Simulation summary

1. Ni5PtMn4 (No. 12): SevenNet-0 (machine-learned potential) ΔH_f -0.10 eV/atom
2. Ag2MgF8 (No. 97): PBEsol median energy of optical excitations 4.246 eV
3. Co2Ni2AgAl5 (P2/m), at 2 GPa: PBEsol volume 12.2 Å^3/atom
4. Sn3As4 (No. 215), P = 1 GPa: LDA m_e* 0.24 m0
5. Hf2N2O (No. 12), ε_biax = -1% in the (001) plane: r2SCAN directionally averaged hole effective mass (harmonic mean) 0.957 m0, E(ε) − E(0) 3.482 meV atom⁻¹, average in-plane stress (tensile positive) -4.545 GPa
6. C5H12Cl2N4OZn (P-1), at 3 GPa: r²SCAN+D3(BJ) unit cell dimension a 6.872 Å, cell parameter along the b axis 7.762 Å, lattice parameter c 8.600 Å, ρ_calc 2.096 g cm⁻³, mean NN distance 1.241 Å, distance from zinc to the closest atom in its first coordination shell 1.942 Å [expt.: C5H12Cl2N4OZn (P-1): a = 7.878, b = 7.895, c = 9.16 Å (single crystal, 100 K, single-crystal X-ray diffraction, on the paper's own axes)]
7. TlAgS2 (No. 166): r2SCAN density of states N(E) averaged over approximately E_F ± 0.2 eV 0.437 states/eV per atom, Fermi-surface average of v_F 4.340 10⁵ m/s
8. Sc2S2Te (No. 71): PBEsol volume 24.1 Å^3/atom
9. Cs2AgCuBr6 (I4/mmm), +2% biaxial strain in the (001) plane: r2SCAN E(ε) − E(0) 3.355 meV atom⁻¹, average in-plane stress (tensile positive) 0.830 GPa
10. CdHg3S4 (Fmm2): PBEsol calculated band gap 0.00 eV
11. Ga7Eu2Li (No. 115): PBE+U volume 21.2 Å^3/atom
12. Ca2MnO3 (Immm), +2.4% uniaxial strain along [010]: LDA largest atomic spin magnetic moment 4.285 μB
13. Sb3Se4 (P63/m): r2SCAN density of states N(E) averaged over approximately E_F ± 0.4 eV 0.417 states/eV per atom
14. Ga2Co4FeMn (No. 160): PBEsol density of states N(E) averaged over approximately E_F ± 0.4 eV 0.568 states/eV per atom, spin polarisation of the electronic states near the Fermi level 28.24 %, largest atomic spin magnetic moment 2.787 μB
15. Ni5Co (No. 10), ε_biax = +0.5% in the (100) plane: PBEsol+DMFT largest long-lived d-shell local moment in the paramagnetic state 1.202 μB, largest instantaneous d-shell magnetic moment 1.728 μB, QP mass enhancement 2.449
16. SnWS2Se2 (No. 160), P = 3 GPa: MS-B86bl density of states N(E) averaged over approximately E_F ± 0.2 eV 0.155 states/eV per atom
17. Sc2CrAuC (Cmmm), spins 120° spiral: r2SCAN magnetization M 0.00 μB per atom
18. MgSe2 (No. 164): MACE-MPA-0 (machine-learned potential) (remark: doubtful: it includes the strain energy of another functional's geometry) ΔH_f -0.40 eV/atom
19. ZnCa2O2I2 (No. 12): PBEsol lowest Γ-point phonon frequency excluding acoustic modes (imaginary reported as negative) 55.24 1/cm, strong-absorption edge at α = 10 × 10⁴ cm⁻¹ 4.075 eV, reflectivity R(λ = 589 nm) 16.73 %, RI at 589 nm 2.384, extinction coefficient at 589 nm 0.000, RI at 193 nm 2.226
20. BiInZnTe (No. 160): PET-OMAD-S (machine-learned potential) Hill-averaged shear modulus G_H 16.95 GPa, VRH Young's modulus 44.29 GPa, elastic tensor component C11 62.32 GPa, elastic tensor component C12 26.54 GPa, elastic tensor component C13 22.70 GPa, elastic tensor component C33 74.75 GPa
21. RhPbRbF6 (No. 216): LDA ΔH_f -2.41 eV/atom
22. ZrBi2Li2O4Se2 (No. 139): rev-vdW-DF2 (remark: doubtful) directionally averaged hole effective mass (harmonic mean) 0.704 m0
23. Rb2GeClBr5 (No. 107), +2.4% equibiaxial strain in (001), other strain components zero: r2SCAN E(ε) − E(0) 2.810 meV atom⁻¹, average in-plane stress (tensile positive) 0.612 GPa
24. SbS2 (No. 12): PBEsol+D3 calculated band gap 0.91 eV
25. RuGdNaH6 (No. 216): HSE06 (remark: doubtful: it includes the strain energy of another functional's geometry) ΔH_f -0.61 eV/atom
26. Ga3AgAsPSe2 (No. 3), ordered variant in P2: r2SCAN ΔH_f -0.50 eV/atom
27. Al8N4P2SbAs (Cm): PBEsol density of states N(E) averaged over approximately E_F ± 0.4 eV 0.172 states/eV per atom
28. Na2PdBr6 (R-3): rev-vdW-DF2 (remark: without LO-TO splitting) highest optical phonon frequency at Γ 246 1/cm
29. RhMo (No. 123), ε_biax = -2.4% in the (001) plane: LDA density of states N(E) averaged over approximately E_F ± 0.2 eV 0.572 states/eV per atom, Fermi-surface average of v_F 7.027 10⁵ m/s
30. HfAl2BaO6 (No. 148): r2SCAN m_e* 0.59 m0
31. CBrAs (No. 160), ε_biax = -0.5% in the (0001) plane: HSE06+D3 m_e* 1.15 m0
32. Pb5SnSe6 (P-3m1), +3% uniaxial strain along [0001]: r2SCAN E(ε) − E(0) 4.086 meV atom⁻¹, tension-positive uniaxial stress 1.554 GPa